First-principles data

Crystal	Symmetry	System	Method	Remark	Result	observed
AlN (aluminum nitride)	F4̄3m, #216	-	AM05	-	shear modulus (Hill average) 119.6 GPa; Young's modulus (Hill average) 299.5 GPa; elastic constant C11 287.5 GPa; elastic constant C12 158.0 GPa; elastic constant C44 180.2 GPa; Poisson's ratio (Hill average) 0.252	AlN (P63mc): shear modulus = 137 GPa (ceramic, 298 K), Young's modulus = 310 GPa (ceramic, 99.8% purity), Poisson's ratio = 0.25 (ceramic, 298 K)
Na2Te	Fm-3m	(111) surface, 8.4 Å film	PET-OMat-S (machine-learned potential)	-	surface energy 0.17 J/m2	-
SSeZn₂	P3m1, #156	Cl dopant on a Se site (site 2 of 2), 1 in 8	LDA	-	calculated widest gap near the Fermi level 1.274 eV; calculated gap between filled and empty levels 0.000 eV	-
HfTi2N3	I4/mmm	(110) surface, 6.5 Å film	WC	-	work function 2.49 eV	-
Al₂Ga₄S₃Se₉Tl₆	Cm, #8	-	PBE+D4	-	calculated band gap 0.21 eV	-
(110) zinc-blende GeSi surface	F4̄3m, #216	11.9 Å film, hydrogen-capped	HSE06	-	electron affinity 3.23 eV	-
Mo	-	(001) film, about 8 Å thick, with W for the outermost Mo	PBE	-	work function 4.21 eV	-
Ge₆Si₇Sn	Cm, #8	P dopant on a Si site (site 6 of 7), 1 in 21	PET-OMat-S (machine-learned potential)	-	substitution energy 0.28 eV	-
(112̄0) FeNi surface	P6̄m2, #187	6.3 Å film	EAM (force field)	-	surface energy 1.83 J/m2	-
1T-hafnium disulfide	P3̄m1, #164	-	rev-vdW-DF2	-	formation energy -1.81 eV/atom	-
BeCl2	P-3m1	sheet, 2 layers	HSE06	-	electron affinity 1.17 eV	-
PdNi	Pmmn	(100) surface, 5.4 Å film	PBE	-	work function 4.66 eV	-
MgZn5O6	C2	(100) surface, 9.7 Å film	rigid-ion Morse (force field)	-	surface energy 1.28 J/m2	-
A-type scandium oxide	-	-	r2SCAN	-	calculated widest gap near the Fermi level 3.984 eV; calculated gap between filled and empty levels 3.984 eV	Sc2O3 (Ia-3): band gap = 6.0 eV (approximate)
MgCdTe2	P3m1	(11-20) surface, 4.5 Å film	HSE06@PBE	-	electron affinity 2.85 eV	-
Ge₂SbScTe₅	P3m1, #156	neutral missing Te atom (next to 3 Sb), 36-atom cell, from the pure elements	PBE+rVV10L	doubtful: it includes the strain energy of another functional's geometry	formation energy 1.88 eV	-
CdTe (cadmium telluride)	-	-	vdW-DF-cx	-	longitudinal speed of sound in a polycrystal 3.156 km/s; transverse speed of sound in a polycrystal 1.455 km/s; elastic Debye temperature 149.4 K	longitudinal speed of sound = 3.35 km/s (zincblende), transverse speed of sound = 1.7 km/s (zincblende, 300 K), Debye temperature = 164 K (from elastic constants)
O₈SiSn₃	Immm, #71	-	r2SCAN	-	hole mass (harmonic mean over directions) 1.412 m_e	-
(010) O₄TiV surface	Cmmm, #65	6.4 Å film	LDA	-	density of states within about 0.2 eV of the Fermi level 0.338 states/eV per atom; spin polarisation near the Fermi level 87.71 %; largest spin moment on one atom 0.677 μB	-
WC-type zirconium monosulfide	P6̄m2, #187	-	PBE	-	formation energy -1.68 eV/atom	-
(100) FeNi₂Pd₂Pt surface	C2, #5	8.7 Å film	r2SCAN	-	density of states within about 0.2 eV of the Fermi level 0.832 states/eV per atom; spin polarisation near the Fermi level -66.80 %; largest spin moment on one atom 3.377 μB	-
(001) C49 titanium disilicide surface	-	3.6 Å film	PBEsol	-	density of states within about 0.2 eV of the Fermi level 0.738 states/eV per atom	-
Al₂LaO₆Y	R32, #155	neutral missing Al atom, 40-atom cell, from the pure elements	r2SCAN	-	formation energy 12.84 eV	-
Mn3Si	Fm-3m	-	PET-OMat-S (machine-learned potential)	-	volume 11.1 Å³/atom	volume = 11.71 Å³/atom (diffraction)